DFT results

MoCo in P-6m2 by PBEsol -> theoretical density 10.06 g/cc, mean nearest-neighbour (NN) spacing 2.589 angstrom, cell parameter a 2.661 angstrom, unit cell dimension c 4.168 angstrom, mean distance between the cobalt site and the 12 closest atoms 2.625 angstrom
Ca6AuMg in C2/m by PBE -> theoretical density 2.757 g/cc, mean nearest-neighbour (NN) spacing 3.180 angstrom, cell parameter a 12.43 angstrom, b-axis lattice constant 5.800 angstrom, unit cell dimension c 8.148 angstrom, conventional unit cell angle β 108.8 deg
Sn in Pm-3m by PBE -> theoretical density 6.743 g/cc, mean nearest-neighbour (NN) spacing 3.081 angstrom, cell parameter a 3.081 angstrom, mean distance between the tin site and the 3 closest atoms 3.081 angstrom [experimental value: Sn (phase not stated): density = 7.3 g/cm³ (293 K, higher of two allotrope values)]
Hf₆BSnSi in P-6 by PBEsol -> theoretical density 12.30 g/cc, mean nearest-neighbour (NN) spacing 2.653 angstrom, cell parameter a 7.360 angstrom, unit cell dimension c 3.536 angstrom, average Hf-site bond length (first coordination sphere) 2.941 angstrom
Ge₂ZrNbO₆ in P4/mmm by PBE -> theoretical density 5.221 g/cc, mean nearest-neighbour (NN) spacing 2.174 angstrom, cell parameter a 4.079 angstrom, unit cell dimension c 8.132 angstrom, mean distance between the niobium site and the 6 closest atoms 2.015 angstrom
HfPt₃Si₄ in Pm by r2SCAN -> theoretical density 11.33 g/cc, mean nearest-neighbour (NN) spacing 2.469 angstrom, cell parameter a 5.666 angstrom, b-axis lattice constant 3.633 angstrom, unit cell dimension c 6.236 angstrom, conventional unit cell angle β 90.59 deg
TiSiC2 in R3m by PBEsol -> theoretical density 3.568 g/cc, mean nearest-neighbour (NN) spacing 1.930 angstrom, cell parameter a 3.173 angstrom, unit cell dimension c 16.00 angstrom, mean distance between the titanium site and the 4 closest atoms 2.012 angstrom
Ga2AlNAs2 in P3m1 by PBE -> theoretical density 4.705 g/cc, mean nearest-neighbour (NN) spacing 2.207 angstrom, cell parameter a 3.805 angstrom, unit cell dimension c 9.298 angstrom, mean distance between the nitrogen site and the 4 closest atoms 2.165 angstrom
NbWV₂S₈ in P-6m2, (0001)-layered antiferromagnetic order by PBE+D3(BJ) -> theoretical density 5.087 g/cc, mean nearest-neighbour (NN) spacing 2.390 angstrom
SnP₂ in P2₁/m by PBE+D3(BJ) -> theoretical density 4.725 g/cc, mean nearest-neighbour (NN) spacing 2.325 angstrom, cell parameter a 4.581 angstrom, b-axis lattice constant 3.875 angstrom, unit cell dimension c 7.412 angstrom, conventional unit cell angle β 105.1 deg
SiC in Pmma by PBE -> theoretical density 3.102 g/cc, mean nearest-neighbour (NN) spacing 1.765 angstrom, cell parameter a 2.624 angstrom, b-axis lattice constant 3.419 angstrom, unit cell dimension c 4.785 angstrom, mean distance between the carbon site and the 4 closest atoms 1.765 angstrom [experimental value: SiC (phase not stated): density = 3.2 g/cm³ (fiber)]
AlCu in R-3m by PBEsol -> theoretical density 5.642 g/cc, mean nearest-neighbour (NN) spacing 2.582 angstrom, cell parameter a 2.748 angstrom, unit cell dimension c 12.23 angstrom, mean distance between the aluminum site and the 12 closest atoms 2.665 angstrom [experimental value: AlCu (η, C2/m): density = 5.31 g/cm³]
CoNi₃Si₈ in Pm-3m, +0.75% equibiaxial strain in (001) by PBEsol -> theoretical density 4.934 g/cc, mean nearest-neighbour (NN) spacing 2.313 angstrom, minimum first-shell coordination distance d_min of Ni 2.330 angstrom, largest Ni–ligand distance in the first coordination shell 2.332 angstrom, strain component in the direction normal to (001) -0.782 %
YGaAlN3 in Cc by PBE -> theoretical density 4.810 g/cc, mean nearest-neighbour (NN) spacing 1.973 angstrom
B₅AlN₆ in P31m by PBE -> theoretical density 3.434 g/cc, mean nearest-neighbour (NN) spacing 1.596 angstrom, cell parameter a 4.615 angstrom, unit cell dimension c 4.328 angstrom, mean distance between the boron site and the 4 closest atoms 1.593 angstrom
wurtzite InP by PBEsol -> theoretical density 4.780 g/cc, mean nearest-neighbour (NN) spacing 2.541 angstrom, cell parameter a 4.146 angstrom, unit cell dimension c 6.805 angstrom, mean distance between the indium site and the 4 closest atoms 2.543 angstrom [experimental value: InP (F-43m): density = 4.79 g/cm³ (300 K); InP (P63mc): a = 4.142, c = 6.801 Å (nanostructure, X-ray diffraction)]